Calculated properties

Compound, Symmetry, Case, experiment, Theory, Remark, Result
ordered Cs1.25Rb0.75Te, "Pm, No. 6", -, -, r2SCAN+D3(BJ), -, "relative permittivity εr (electronic contribution, averaged over directions) 3.727; long-wavelength refractive index n∞ averaged over polarisation directions 1.930"
B2 CoFe, -, +2.4% biaxial strain in the (110) plane, -, PBEsol+DMFT, -, largest screened d-shell local moment in the paramagnetic phase 2.464 Bohr magnetons; max. d-shell μ_inst 2.713 Bohr magnetons
La3YO, Pm-3m, at 2 GPa, -, HSE06, -, volume per atom 27.1 Å³/atom
InGa6As5Sb2, "Imm2, No. 44", +1% biaxial strain in the (001) plane, -, r²SCAN, -, lattice parameter along the a axis 4.185 Å; lattice parameter b 4.193 Å; lattice parameter c 40.67 Å; mass per unit volume 5.358 g/cm3; average nearest-neighbor distance ⟨dNN⟩ 2.530 Å; minimum distance from As to its nearest neighbors 2.491 Å
SrCa3N2Br2, "Pm, No. 6", -, -, PET-OMAD-S (machine-learned potential), -, formation energy -1.52 eV atom⁻¹
Mg3ZrCu4, "Im-3m, No. 229", -, -, PBEsol, -, volume per atom 15.7 Å³/atom
Rh2Co3Ni, "C2/m, No. 12", +2% uniaxial strain along [001], -, PBEsol, -, net magnetic moment μ 1.08 μB/atom
NaLuBi2O6, R3, -, -, PBEsol, -, hole conductivity effective mass (directional harmonic mean) 1.602 m0; arithmetic mean of the Voigt and Reuss shear moduli 44.82 GPa; Young's modulus (Voigt–Reuss–Hill average) 117.3 GPa; elastic stiffness c11 186.1 GPa; elastic stiffness c12 92.57 GPa
ZrRhP, F-43m, -, -, BLYP, without LO-TO splitting, highest phonon wavenumber at q = 0 (without LO–TO splitting) 230 cm^-1
Zr4IrGa, "I422, No. 97", -, -, MS-PBEl, -, volume per atom 20.0 Å³/atom
TaRuPtNi, Pmmm, -, -, PBEsol, -, lowest ω_opt(Γ) (< 0 if imaginary) 107.0 cm^-1; electron-phonon coupling constant λ 0.269; electron mean free path λ (300 K) 7.494 nm
Mn2FeIn, "F-43m, No. 216", -, -, PET-OMat-S (machine-learned potential), not the ground state, volume per atom 14.2 Å³/atom
Nb2WAu2, "I4/mmm, No. 139", -, -, PBEsol, -, ρλ figure of merit for basal-plane transport 20.43 10⁻¹⁶ Ω m²; product of resistivity and electron mean free path along the c direction 14.23 10⁻¹⁶ Ω m²; ν_VRH 0.340; polycrystalline longitudinal elastic wave velocity vl 4.659 km s⁻¹; polycrystalline transverse sound velocity 2.294 km s⁻¹; Debye temperature from elastic constants 299.4 K
SnWPt2S4Se4, "C2/m, No. 12", -, -, rVV10, -, K0 46 GPa
ordered PbSe0.5Te0.5, "Pmm2, No. 25", +1.6% uniaxial strain along [010], -, GFN1-xTB (tight binding), without LO-TO splitting, highest phonon wavenumber at q = 0 (without LO–TO splitting) 139 cm^-1
AgCuAl2Te4, "I-4, No. 82", -, -, PBEsol, -, lowest ω_opt(Γ) (< 0 if imaginary) 43.10 cm^-1
ordered Cd0.75Zn0.25Se, "P3m1, No. 156", on the lattice of Cd3ZnS4, -, GW (G0W0@HSE06), -, calculated min. direct gap 2.231 eV
TiPdSi, "P-6m2, No. 187", on the lattice of ScPdSi, -, LDA, -, density of electronic states g(E) within roughly 0.4 eV on either side of the Fermi level 0.690 states/eV per atom
Zr2TiAu, P42/mmc, -, -, PBEsol, without LO-TO splitting, highest phonon wavenumber at q = 0 (without LO–TO splitting) 253 cm^-1
Mg2CdZnS4, "I-42m, No. 121", -, -, r2SCAN+D3(BJ), -, conduction-band effective mass 0.24 m0
Ru2PtAl3, "Cmmm, No. 65", -, -, HSE06, -, formation energy -1.10 eV atom⁻¹
YGa2AlN4, "Pmm2, No. 25", on the lattice of ScGa2AlN4, -, HSE06, -, calculated min. direct gap 3.758 eV
SrRhF6, "R-3, No. 148", -, -, HSE06, doubtful: it relaxed to a cell whose proportions differ from the given one's by over 8%, calculated bandgap energy 2.29 eV
Ba3MgGe2, "Pn-3m, No. 224", -, -, PET-OMAD-S (machine-learned potential), -, formation energy -0.30 eV atom⁻¹
Cr2RuIr5, "I4/mmm, No. 139", -, -, LDA, -, net magnetic moment μ 0.23 μB/atom
BaAu2P4, I4/mmm, -, "BaAu2P4 (Fddd): volume 22.54 Å³/atom (293 K, diffraction)", rMS-RPBEl, -, volume per atom 21.7 Å³/atom
La3AuZn2, "P4/mmm, No. 123", -, -, PBEsol, -, elastic stiffness c33 75.57 GPa; elastic stiffness c44 31.90 GPa; unscreened plasma energy averaged over polarisation directions 4.314 eV; basal-plane Drude plasma energy ħω_p 4.549 eV; c-axis Drude plasma frequency 3.800 eV; ρ0λ averaged over transport directions 13.01 10⁻¹⁶ Ω m²
KIn2, Imma, -, -, PBEsol, -, formation energy -0.16 eV atom⁻¹
Ba4Ag, "Pm-3m, No. 221", -, -, HSE06, -, lowest ω_opt(Γ) (< 0 if imaginary) 35.66 cm^-1
Cs3NaMoWO8, "P3m1, No. 156", +1% biaxial strain in the (0001) plane, -, vdW-DF3-opt1, -, calculated min. direct gap 4.622 eV
SrGeF6, "Fm-3m, No. 225", -, -, LDA, -, "relative permittivity εr (electronic contribution, averaged over directions) 1.864; long-wavelength refractive index n∞ averaged over polarisation directions 1.365; linear birefringence (e-ray index minus o-ray index) 0.000"
AuCuInGaTe4, "I-4, No. 82", -, -, PBEsol, -, lattice parameter along the a axis 6.196 Å; lattice parameter c 12.30 Å; mass per unit volume 6.722 g/cm3; average nearest-neighbor distance ⟨dNN⟩ 2.612 Å; mean separation ⟨d⟩ between tellurium and its 4 closest neighbors 2.680 Å